HSE06 hybrid DFT predicts that zircon-type LuPO4 in I41/amd has a computed Eg^dir of 8.10 eV. As measured, it has an optical gap of 8.6 eV (host exciton creation energy).
HSE06 hybrid DFT predicts that BaMn2N2 in I4/mmm, no. 139 has a computed Eg^dir of 1.53 eV and a crystal density of 6.07 g/cm³.
HSE06 hybrid DFT gives AlThTaO6 in Cm, no. 8 a computed Eg^dir of 5.51 eV.
HSE06 hybrid DFT gives AgBiSnSe3 in P3m1 a computed Eg^dir of 0.64 eV.
r2SCAN+U gives MnFe2O4 in Cm, no. 8 a computed Eg^dir of 1.07 eV.
HSE06 hybrid DFT gives Rb2Pt3Se4 in R-3m, no. 166 a computed Eg^dir of 2.34 eV.
r2SCAN+rVV10 predicts that Sb2S3 in P21/m has a computed Eg^dir of 1.29 eV. When Sb2S3 (Pnma) is measured, the smallest direct gap is 1.72 eV (single crystal, direct, optical absorption).
r2SCAN meta-GGA predicts that Na2(NO2)(NO3) in P1 has a computed Eg^dir of 3.07 eV.
HSEsol predicts that ZrICl in Pnma has a computed Eg^dir of 1.04 eV, a bandgap calculated with spin–orbit coupling (SOC) of 1.02 eV, a crystal density of 5.05 g/cm³ and a formation energy ΔEcp relative to the most competing phases of 42 meV atom⁻¹.
r2SCAN+U gives Rb3CoFe3O8 in P1 a computed Eg^dir of 1.65 eV.
HSE06 hybrid DFT gives Li6BN3 in P63/m, no. 176 a computed Eg^dir of 4.36 eV.
r2SCAN+U gives KFeO2 in R32, no. 155 a computed Eg^dir of 3.02 eV.
HSE06 hybrid DFT predicts that LiTl(CO3)2 in R-3, no. 148 has a computed Eg^dir of 4.36 eV.
r2SCAN meta-GGA predicts that KFe2P2 in I4/mmm has a computed Eg^dir of 0.26 eV.
HSE06 hybrid DFT gives KGeCl5 in P4/m a computed Eg^dir of 2.86 eV.
HSE06 hybrid DFT gives BaGaSiH in P63/mmc a computed Eg^dir of 0.77 eV.
HSEsol gives Li5Te2Cl in Imm2, no. 44 a computed Eg^dir of 3.38 eV and a crystal density of 3.01 g/cm³.
HSE06 hybrid DFT gives LuAgOSe in P4/nmm, no. 129 a computed Eg^dir of 1.88 eV.
r2SCAN+rVV10 predicts that Ni4MnO5 in I4/m has a computed Eg^dir of 1.56 eV.
HSE06 hybrid DFT predicts that Cs2S in Fm-3m, no. 225 has a computed Eg^dir of 3.47 eV.
HSE06 hybrid DFT gives CsTaN2 in I-42d a computed Eg^dir of 3.32 eV. Measurements on CsTaN2 (Fd-3m) find a band gap of 2.2 eV (powder, diffuse reflectance).
HSE06 hybrid DFT gives Cs2NaI in Fm-3m, no. 225 a computed Eg^dir of 1.15 eV.
HSE06 hybrid DFT predicts that rock-salt-derived Mg2NbN3 in C2/m, no. 12 has a computed Eg^dir of 2.17 eV.
r2SCAN+U predicts that MnTcBr6 in R-3 has a computed Eg^dir of 1.44 eV.